Q: What does rev-vdW-DF2 give for Ge2Ga2O5 (P-3m1, No. 164) (at p = 1.5 GPa)?
A: The volume is 11.7 Å³/atom.

Task: estimate the DFT-LDA result for Ge2Ga2S5 (P-3m1, No. 164).
Answer: density of states within about 0.2 eV of the Fermi level 0.134 states/eV per atom

Q: What does HSE06@PBE give for germanium nitride (I-43d, No. 220)?
A: The theoretical band gap is 3.34 eV.

Task: estimate the PET-OMat-S (machine-learned potential) result for zinc-blende gallium nitride (at p = 1.5 GPa).
Answer: volume 11.7 Å³/atom
In experiments on GaN (P63mc) at ambient pressure, the volume is 11.52 Å³/atom (diffraction).

Task: estimate the PBE+D3(BJ) result for a nanosheet of Bi2Se2Te (biaxially strained in plane by -1.5%).
Answer: ionization energy 5.81 eV

Q: What does HSE06 hybrid DFT give for Al4AsPSb2 (Pm, No. 6)?
A: The theoretical smallest direct gap is 1.393 eV.

Q: What does PBE0 give for WMoS4 (P-6m2, No. 187) ((0001) plane strained biaxially by -1.5%)?
A: The theoretical smallest direct gap is 3.076 eV.
Experiment gives unstrained WMoS4 (alloy, P63/mmc) a smallest direct gap of 1.92 eV (80 K, reflectance).

Task: estimate the LDA (VWN)+U result for a nanosheet of cobalt chloride.
Answer: largest spin moment on one atom 2.643 μB

Q: What does DFT (PBEsol) give for SrPbTi2O6 (Fm-3m, No. 225) (remark: doubtful)?
A: The hole mass (harmonic mean over directions) is 1.352 m_e.

Task: estimate the rev-vdW-DF2 result for SnHgSeTe (Pmn21, No. 31).
Answer: density 7.407 g/cm³, mean distance to the nearest neighbour 2.819 Å, lattice constant a 4.493 Å, lattice constant b 11.58 Å, lattice constant c 4.532 Å and mean distance from the Hg site to its 3 nearest neighbours 2.750 Å

Q: What does LAK give for alpha-Al2O3 (R-3c) (-3.6% biaxial strain in the (0001) plane)?
A: The theoretical band gap is 7.76 eV.
In experiments on unstrained Al2O3 (R-3c), the band gap is 8.8 eV.

Task: estimate the DFT (PBEsol) result for PdNi (P-3m1, No. 164).
Answer: net magnetic moment 0.50 μB/atom

Q: What does GW (G0W0@PBE) give for sodium azide (C2/m, No. 12) (at p = 1.5 GPa)?
A: The theoretical smallest direct gap is 8.189 eV.

Q: What does r2SCAN+D3(BJ) give for CdSnO2 (P4mm, No. 99)?
A: The volume is 16.7 Å³/atom.

Task: estimate the DFT (PBEsol) result for platinum diselenide (P-3m1, No. 164) (at the lattice parameters of PtS2).
Answer: theoretical band gap 0.00 eV
Experiment gives PtSe2 (1T, P-3m1) a band gap of 0.62 eV (film, bilayer, scanning tunneling spectroscopy).

Task: estimate the MACE-MPA-0 (machine-learned potential) result for HfW3Si3Ge (Pm, No. 6).
Answer: formation energy -0.08 eV/atom